Compound & Space group & Method & Remark & Result & measured \\
\hline
La3YMn4Si4 & P4mm & r2SCAN meta-GGA & - & bulk modulus B$_0$ 66 GPa & - \\
Sr$_2$FeN$_2$ & #12 & r2SCAN meta-GGA & - & total magnetic moment per atom 0.0 μB per atom & - \\
ErCr$_4$Al$_8$ & #139 & DFT (PBEsol) & 4f moments left out & total magnetic moment per atom 0.0 μB per atom & - \\
La$_{12}$Co$_6$Ga & #204 & r2SCAN meta-GGA & - & ρ$_{calc}$ 6.67 g/cm^3; formation energy with respect to competing phases 75 meV/atom; cohesive energy 4.18 eV per atom; density of states at the Fermi level 0.81 per eV per atom & - \\
MnTi$_2$O$_5$ & #63 & r2SCAN+U & - & calculated minimum direct band gap 2.00 eV & - \\
monoclinic Ga$_2$S$_3$ & #9 & HSEsol & - & V/N 21 Å^3/atom & volume 21.34 Å³/atom (294 K, diffraction) \\
LiAlTe$_2$ & #122 & HSEsol & - & calculated band gap E$_g$ 3.0 eV & - \\
CaAgBi & #186 & HSE06 hybrid DFT & - & calculated minimum direct band gap 0.17 eV & - \\